DFT results

RPBE run on LiN₃ (lithium azide) in #12 finished: formation enthalpy = 0.01 eV/atom; vs lab value: formation enthalpy = 10.8 kJ/mol (298 K)
revTPSS run on beta-gallium monosulfide (remark: it relaxed far from the starting structure; from a calculation that gave no moduli) finished: elastic constant C11 = 89.1 GPa, elastic constant C12 = 21.0 GPa, elastic constant C13 = 0.4 GPa, elastic constant C33 = 1.1 GPa, elastic constant C44 = 0.2 GPa, elastic constant C66 = 34.0 GPa; vs lab value: C11 = 157 GPa (β, single crystal, Brillouin scattering), C12 = 33.2 GPa (β, single crystal, Brillouin scattering), C13 = 15 GPa (β, single crystal, Brillouin scattering), C33 = 36.4 GPa (β, neutron scattering), C44 = 8 GPa, C66 = 44.3 GPa (Brillouin scattering by Polian et al.)